Calculated properties

BiFS (space group P6_3mc) by optB88-vdW -> volume 22.3 Å^3/atom
beta-lead(II) oxide (space group Pbcm), under biaxial strain of +3.6% in the (100) plane, other dimensions fixed by MGGAC -> hole effective mass (harmonic mean over directions) 7.170 m_0
BaAg2GeSe3S (space group Cm) by PET-MAD-S 1.6 (machine-learned potential) -> volume 26.1 Å^3/atom
InW3 (space group P4/mmm) by r²SCAN+SOC -> DOS within ~0.2 eV of EF 0.533 states/eV per atom
VClBr3 (space group Pmn21), at 2 GPa by rev-vdW-DF2 -> volume 27.6 Å^3/atom
CoPd2Ti (space group P4/mmm), lattice parameters set to HfPd2Co values by MS2 (remark: doubtful) -> net spin moment 0.21 μ_B/atom
Ir2MgSn2 (space group Pmmn) by optB88-vdW -> formation energy from the elements -0.16 eV per atom
L10 IrTi, uniaxial strain ∥ [001]: -0.8% by r2SCAN -> a-axis length 2.928 Å, length of lattice vector c 3.460 Å, density ρ 13.44 g/cm3, mean nearest-neighbour (NN) spacing 2.698 Å, shortest Ir–X distance (X in the first shell) 2.698 Å, longest Ir–X distance (X = first-shell neighbor) 2.928 Å [measured: unstrained IrTi (P4/mmm): a = 2.925, c = 3.446 Å (diffraction)]
Cu2BiSbS2Cl4 (space group Amm2) by vdW-DF3-opt1 (remark: doubtful) -> hole effective mass (harmonic mean over directions) 1.234 m_0
HgS6Se2Zn7 (space group P3m1) by HSE06 -> calculated lowest direct bandgap 2.042 eV, median energy of optical transitions 7.032 eV
alpha-tungsten(VI) oxide (space group P4/ncc) by HSE06 (remark: doubtful: the cell's symmetry or starting geometry may have kept it from a lower structure) -> calculated lowest direct bandgap 1.699 eV, median energy of optical transitions 5.757 eV [measured: WO3 (P21/c): smallest direct gap 3.5 eV (direct optical gap, photoelectrochemical)]
rocksalt yttrium nitride (space group Fm-3m), under biaxial strain of +1.6% in the (110) plane, other dimensions fixed by MACE-MPA-0+D3(BJ) (machine-learned potential) -> lowest optical-branch frequency at the BZ center (negative for an imaginary mode) 171.5 cm^-1
NdNi4Si (space group Cmmm) by r2SCAN -> DOS within ~0.2 eV of EF 0.587 states/eV per atom, spin polarisation in the vicinity of the Fermi level 6.83 %, maximum local spin moment 2.755 Bohr magnetons
MgPb4S3Se2 (space group R3m) by LDA -> average electron effective mass 0.85 m_0
NiAs-type niobium monosulfide (space group P6_3/mmc) by PBEsol -> volume 15.1 Å^3/atom [measured: volume 15.42 Å³/atom (diffraction)]
Ca2ScAgTe4 (space group P2/m) by PET-MAD-S 1.6 (machine-learned potential) -> formation energy from the elements -1.37 eV per atom
Cu5Pt (space group P4/mmm) by PET-OMAD-S (machine-learned potential) -> formation energy from the elements -0.05 eV per atom
Ag2BaCuF8 (space group I-4) by PBEsol+DMFT -> largest paramagnetic-state d-shell local moment at long times 0.980 Bohr magnetons, largest unscreened (instantaneous) d-shell local moment 0.993 Bohr magnetons
Co4RhAl5 (space group P4/mmm) by r2SCAN -> volume 11.7 Å^3/atom
CTe2 (carbon ditelluride) (space group Cmce), at 3 GPa by LDA -> DOS within ~0.2 eV of EF 0.117 states/eV per atom
AgAuO2Sn (space group C2/c) by PBEsol -> volume 16.3 Å^3/atom
Ga4InP2Sb3 (space group Imm2) by PBEsol -> DOS within ~0.2 eV of EF 0.043 states/eV per atom
Al3In3N3P2Sb (space group Pmm2), +0.5% biaxial strain parallel to (100) by AM05 -> DOS within ~0.4 eV of EF 0.250 states/eV per atom
Au2Co2O6Te (space group C2/m), +1.5% biaxial strain parallel to (010) by OFR2 -> net spin moment 0.55 μ_B/atom
dolomite C2CaMgO6, +1.6% strain along [11-20], no Poisson relaxation by PBEsol (remark: doubtful: two programs disagree under PBEsol) -> average electron effective mass 1.85 m_0
Pt4NiHg (space group P4/mmm), on the lattice of Pt4NiZn by PBEsol -> net spin moment 0.19 μ_B/atom
AlCo2Cu4 (space group R3m) by PET-OMat-S (machine-learned potential) -> formation energy from the elements 0.00 eV per atom
Ag2HfRb2Te4 (space group C2/m) by r2SCAN -> formation energy from the elements -0.85 eV per atom
MoNb2Se8W (space group Pm) by r²SCAN+D3(BJ) -> a-axis length 5.863 Å, b-axis lattice constant 3.383 Å, length of lattice vector c 12.94 Å, density ρ 7.184 g/cm3, mean nearest-neighbour (NN) spacing 2.557 Å, lattice parameter β (conventional cell) 98.66 deg
ordered Mg0.5Zn0.5Se (space group P-6m2) by r2SCAN -> lowest optical-branch frequency at the BZ center (negative for an imaginary mode) -118.2 cm^-1
CaCsP (space group P4/nmm) by MACE-MPA-0 (machine-learned potential) -> elastic tensor component C44 9.03 GPa, Poisson's ratio (Voigt–Reuss–Hill average) 0.291, speed of sound (longitudinal, polycrystalline) 3.745 km s⁻¹, transverse sound velocity vt of the polycrystalline aggregate 2.034 km s⁻¹, Debye temperature from elastic constants 208.6 K
WV2S2Se4 (space group P3m1), +1.5% shear strain between [11-20] and [1-100] by r²SCAN+D3(BJ) -> net spin moment 0.22 μ_B/atom